Computed values

Compound; Space group; System; measured; Functional; Result
CuIn2GeO6; P-6m2; (0001)-plane biaxial strain: -1.2%; -; r2SCAN; ε⊥ (normal to the (0001) plane) 1.458 %
CaAl2HfO6; P4/mmm; -; -; LAK; cell volume per atom 9.8 Å³ per atom
TiSi2O6; C2; -; -; PBE+U; theoretical VBM–CBM gap 4.47 eV
ordered Mg0.5Zn0.5O; Pmc21; -1.6% [100] uniaxial strain; -; rigid-ion Morse (force field); frequency of the lowest Γ-point optical mode (negative values denote imaginary frequencies) 91.56 cm^-1
La3ScO6; P3m1; -; -; PBEsol; cell volume per atom 14.7 Å³ per atom
K3MgNi2F9; P4/mmm; -; -; r2SCAN; magnetic moment 0.00 μ_B/atom
Ti5Nb; Pmmm; (010)-plane biaxial strain: +2.4%; -; PBE; "density of states within about 0.2 eV of the Fermi energy 1.900 states/eV per atom; average in-plane stress (σxx + σyy)/2 (tensile > 0) 0.994 GPa"
CsCl-type ScCu; -; -; volume 17.26 Å³/atom (diffraction); RPBE; cell volume per atom 17.6 Å³ per atom